With r2SCAN, we obtain for Al3NPAs in P3m1 (+2% uniaxial strain along [1-100], other dimensions held) (remark: without LO-TO splitting) a highest zone-center phonon frequency of 711 cm⁻¹.
With PBEsol, we obtain for Ti3Mo3SnGe in R3 (remark: doubtful) a resistivity at 300 K of 168.3 μΩ cm.
With MACE-MPA-0 (machine-learned potential), we obtain for Mn3Pb in Fm-3m, no. 225 (remark: not the ground state) a lowest optical phonon at the zone centre (negative if imaginary) of 119.6 cm⁻¹.
With r2SCAN, we obtain for WTi2Pt in P4/mmm, no. 123 a density of states within about 0.2 eV of the Fermi level of 0.570 states/eV per atom and a mean Fermi velocity of 4.208 10⁵ m/s.
Calculations on Sc2HfCu in P4/mmm, no. 123 ([001] axis strained uniaxially by +0.5%) with HSE12s+SOC yield a volume of 20.8 Å³ per atom.
Calculations on In2Ga2AlSb5 in Imm2 with HSE06 yield a formation energy of -0.24 eV per atom.
Calculations on Be3Cu5S6Se2 in P3m1, no. 156 with r2SCAN (remark: without LO-TO splitting) yield a highest zone-center phonon frequency of 561 cm⁻¹.
Calculations on 2H-CuAlO2 in P63/mmc (-3.6% biaxial strain in the (11-20) plane, other dimensions held) with r²SCAN+D3(BJ)-ATM (remark: without LO-TO splitting) yield a highest zone-center phonon frequency of 943 cm⁻¹. In the lab, unstrained CuAlO2 (rhombohedral delafossite, R-3m) shows a highest zone-centre phonon of 767.2 cm⁻¹ (Raman spectroscopy).
With HSE06, we obtain for BeZn2Te3 in Cmc21, no. 36 a calculated smallest direct gap of 2.680 eV.
With HSE06, we obtain for K2ScRuO6 in Amm2, no. 38 (using the K2TiRuO6 cell parameters) (remark: doubtful: the cells may be in different spin or electronic states, so their differences needn't come from the stated change) a density of states within about 0.2 eV of the Fermi level of 0.230 states/eV per atom, a spin polarisation near the Fermi level of -67.77 % and a largest spin moment on one atom of 0.772 μB.
With r2SCAN, we obtain for zinc-blende CuO ([110] axis strained uniaxially by +1.2%) a density of states within about 0.2 eV of the Fermi level of 1.156 states/eV per atom, a mean Fermi velocity of 2.850 10⁵ m/s, an energy relative to the unstrained cell of 0.213 meV/atom and a uniaxial stress, positive in tension of 0.553 GPa.
Calculations on ordered Ga0.2Al0.8N in Imm2, no. 44 with r²SCAN+D4 (remark: doubtful) yield a mean electron effective mass of 0.38 electron masses.
Calculations on Nb2W3Mo4 in P-3m1, no. 164 with optB88-vdW (remark: doubtful: it includes the strain energy of another functional's geometry) yield a formation energy of -0.09 eV per atom.
Calculations on stannite Cu2HgSnS4 with MACE-MPA-0 (machine-learned potential) yield a volume of 22.0 Å³ per atom.
With r2SCAN, we obtain for MgMoS4 in P2/c, no. 13 a mean distance from the S site to its first shell of neighbours of 2.425 Å.
With v2-sregTM, we obtain for Gd3RbNa2S6 in C2/m a largest spin moment on one atom of 6.794 μB.
With MACE-MPA-0 (machine-learned potential), we obtain for Al2CO in R-3m (+3% biaxial strain in the (11-20) plane, other dimensions held) (remark: without LO-TO splitting) a highest zone-center phonon frequency of 596 cm⁻¹.
With r2SCAN, we obtain for Ni2AgIn3 in Cmmm, no. 65 a calculated band gap of 0.00 eV.
Calculations on RbAu2PSe4 in I222, no. 23 (1.5 GPa) with r2SCAN yield a volume of 27.5 Å³ per atom.
With MACE-MPA-0 (machine-learned potential), we obtain for ordered In0.75Ga0.25Sb in I-42m, no. 121 a volume of 34.4 Å³ per atom.
With PBEsol, we obtain for KRb2TeF in P4/mmm, no. 123 a bulk modulus of 21 GPa.
With PBEsol, we obtain for Be3Zn3S4Te2 in P3m1, no. 156 a hole mass (harmonic mean over directions) of 0.358 m_e, a shear modulus (Hill average) of 39.42 GPa, a Young's modulus (Hill average) of 100.2 GPa, an elastic constant C11 of 128.2 GPa and an elastic constant C12 of 49.67 GPa.
With r²SCAN+D3(BJ), we obtain for TePCl in P3m1, no. 156 a highest zone-centre vibration of the computed cell of 355.3 cm⁻¹.
With r²SCAN+rVV10, we obtain for Rb2CuBr3Cl in Amm2, no. 38 (remark: not the ground state; doubtful) a mean electron effective mass of 1.28 electron masses.